- TiRh4Al5 (space group P4/mmm), neutral Al vacancy (site 3 of 3), 40-atom cell: r2SCAN D(E) averaged from about 0.4 eV below to about 0.4 eV above E_F 0.369 states/eV per atom
- Ni2AlO4 (space group I41/amd), point defect Si_Al, 1 in 4: HSE06 spin polarisation in the vicinity of the Fermi level 99.98 %, net μ_spin per cell 13 μ_B
- platinum disulfide (space group P63mc), two-dimensional (2D) nanosheet, 2 layers: sX-LDA calculated energy gap 1.41 eV [measured: PtS2 (1T layered, P-3m1): band gap 1.03 eV (few layers, film, 3.8 nm, 77 K, STS)]
- TiNb (space group P4/nmm), (110) facet, 9.2 Å film: LDA (remark: doubtful: it includes the strain energy of another functional's geometry) E_surf 2.13 J m-2
- Ga4Al2PSb5 (space group R3): PET-OMat-S (machine-learned potential) cell volume per atom 28.5 Å³/atom
- ordered Hf0.5Zr0.5MoO5 (space group P-1): TPSSh calculated energy gap 3.13 eV
- RuSbAs (space group P21/c): MACE-MPA-0 (machine-learned potential) cell volume per atom 19.4 Å³/atom
- Nb5Te4 (space group I4/m), point defect P_Te, 1 in 12: rev-vdW-DF2 D(E) averaged from about 0.4 eV below to about 0.4 eV above E_F 0.619 states/eV per atom